Calculations on Fe3Co3Pt2 (Fmmm) with HSE06 hybrid DFT (remark: doubtful: it relaxed to a cell whose proportions differ from the given one's by over 8%) yield a formation energy per atom of -0.43 eV per atom.

Calculations on a slab model of the (10-10) surface of Ti6CuTe2 (about 12 Å thick (on the ordered crystal's own axes), with Hf for the outermost Ti) with r2SCAN meta-GGA yield a theoretical E_gap of 0.00 eV.

With DFT (PBEsol), we obtain for the (001) surface of ScNiGa2 (Cmcm) (9.6 Å film) a density of states within about 0.2 eV of the Fermi energy of 0.598 states/eV per atom.

With HSEsol, we obtain for the (010) surface of Sc2InN3 (Pmmn) (9.1 Å film) a valence band maximum below the vacuum level of 4.42 eV.

Calculations on the W_{Fe} defect in D019 Fe3Sn (1 in 18) with LAK yield a density of states within about 0.4 eV of the Fermi energy of 0.483 states/eV per atom, a spin polarization ratio near the Fermi energy of -32.81 %, a net spin magnetization integrated over the cell of 45.84 μB and a largest atomic spin magnetic moment of 2.879 μB.

With HSE06 hybrid DFT, we obtain for a slab model of the (100) surface of CaZn2GaAl (about 10 Å thick ({100} on the underlying tetragonal axes)) a theoretical E_gap of 0.00 eV.

Calculations on SrRh2Zn2 (I4/mmm) with DFT (PBEsol) yield a formation energy per atom of -0.26 eV per atom.

Calculations on W2CoPt (I4/mmm) with EAM (force field) yield a lowest q = 0 optical phonon frequency ν_opt (minus sign if imaginary) of 95.72 cm-1.

With r2SCAN+SOC, we obtain for the (001) surface of CaLaSe2 (I41/amd) (14.8 Å film) an electron work function of 2.18 eV.

With PET-OMat-S (machine-learned potential), we obtain for Rh4CoNi5 (C2/m) a lowest q = 0 optical phonon frequency ν_opt (minus sign if imaginary) of 101.9 cm-1.

With DSH, we obtain for LaCrP2O8 (P-3) a theoretical widest band gap in the vicinity of the Fermi level of 8.144 eV, a theoretical energy of the lowest unoccupied state relative to the highest occupied state of 8.144 eV and a largest atomic spin magnetic moment of 2.918 μB.

Calculations on Rb4RhO4 (C2/m) with vdW-DF-cx yield a volume per atom of 20.7 Å3/atom.

With DFT (PBEsol), we obtain for Cd substituting for Pd in Rh7Pd (Fm-3m) (1 in 4) an energy of substitution of 0.24 eV.

Calculations on a nanosheet of In2Sb4Se4Te5 (Cm) (1 layer) with r2SCAN+D3(BJ) yield an electron affinity (EA) of 4.73 eV.

With DFT-LDA, we obtain for the Rb_{Ba} defect (next to 6 Ba, 3 Pt and 4 Si) in Ba2PtSi (Amm2) (1 in 16) a density of states within about 0.4 eV of the Fermi energy of 0.587 states/eV per atom.

With r2SCAN+SOC, we obtain for ZrCl (P-3m1) a density of states within about 0.2 eV of the Fermi energy of 0.541 states/eV per atom and a ⟨vF⟩ of 2.468 10⁵ m/s.

Calculations on KAuC2 (P4/mmm) with rVV10 (remark: doubtful: it includes the strain energy of another functional's geometry) yield a formation energy per atom of 0.07 eV per atom.

When CdSe (P63mc) is measured, the volume is 28.05 Å³/atom (diffraction). Calculations on zinc blende CdSe (F-43m) with BLYP yield a volume per atom of 30.9 Å3/atom.

Calculations on the V_{Ti}^{×} defect in TiTaRuCo5 (Pmm2) (32-atom cell, from the pure elements) with r2SCAN+rVV10 (remark: doubtful: it includes the strain energy of another functional's geometry) yield a defect formation energy of 1.48 eV.

Calculations on the Ir_{Al} defect in B2 NiAl (1 in 16) with DFT (PBEsol) yield a density of states within about 0.4 eV of the Fermi energy of 0.448 states/eV per atom.

Calculations on the (10-10) surface of La3Rh2In3 (P-62m) (13.2 Å film) with vdW-DF-cx yield an electron work function of 2.08 eV.

With HSEsol, we obtain for the (010) surface of Ga3NPAs (Imm2) (5.5 Å film) (remark: doubtful: it includes the strain energy of another functional's geometry) a specific surface energy of 0.92 J m⁻².

With MS-PBEl, we obtain for Fr2HgF6 (Fm-3m) (remark: doubtful: the average over energy may be far from the value at the Fermi level itself, and can even change the other way) a density of states within about 0.4 eV of the Fermi energy of 0.616 states/eV per atom.

Calculations on the Na_{Mo} defect in WC-type MoN (P-6m2) (1 in 27) with MS-B86bl (remark: doubtful: it includes the strain energy of another functional's geometry) yield an energy of substitution of -0.69 eV.